Calculated properties

[DFT-PBEsol] NiPt3Te4 in Fmmm: mean atomic volume = 25 Å^3/atom
[MS1] ordered Ta0.5Nb0.5Rh3 in P4/mmm: optical reflectance for 589 nm light = 62.35 %, real refractive index (589 nm) = 5.496, extinction coefficient κ (λ = 589 nm) = 4.025, real refractive index (193 nm) = 0.911, extinction coefficient κ (λ = 193 nm) = 2.384
[DFT-PBEsol] Ti6GaN in R-3: mean atomic volume = 15 Å^3/atom
[AM05] VSTe in I212121, on the lattice of SnSTe: magnetic moment per atom = 0.3 Bohr magnetons per atom
[r2SCAN+D3(BJ)] C3H6N8O in P21/c, at 1 GPa (remark: without LO-TO splitting): highest-frequency Γ mode without LO–TO splitting = 3433 1/cm
[rev-vdW-DF2] TeO3 in P-421c, at 2 GPa: mean atomic volume = 12 Å^3/atom; vs measured: TeO3 (R-3c) at ambient pressure: volume = 11.27 Å³/atom (diffraction)
[DFT-r2SCAN] Pd3Ni2 in C2/c, NSP calculation: a-axis length = 4.637 Å, b-axis lattice constant = 13.15 Å, c = 4.645 Å, calculated density = 10.96 g cm⁻³, nearest-neighbor distance averaged over all atoms = 2.574 Å
[rev-vdW-DF2] SiC in P63/mmc: heat of formation = 0.3 eV/atom; vs measured: SiC (3C, F-43m): formation enthalpy = -62.7 kJ/mol (298 K)
[MACE-MPA-0 (machine-learned potential)] Ti2In3 in P4/m: lowest ω_opt(Γ) (< 0 if imaginary) = 85.74 1/cm
[TASK] C4H12Br4FeAs in F-43m, [001], [110] shear strain component = +4.5%: magnetic moment per atom = 0.2 Bohr magnetons per atom
[DFT-r2SCAN] tetragonal zircon BiVO4 in I4_1/amd, +2.4% biaxial strain parallel to (001), zero out-of-plane strain: nearest-neighbor distance averaged over all atoms = 1.850 Å, shortest center-to-vertex distance in the Bi coordination polyhedron = 2.463 Å, first-shell Bi bond distance (max.) = 2.514 Å
[DFT-PBEsol] Ti2Al in Cmcm: Debye temperature from elastic wave velocities = 528.7 K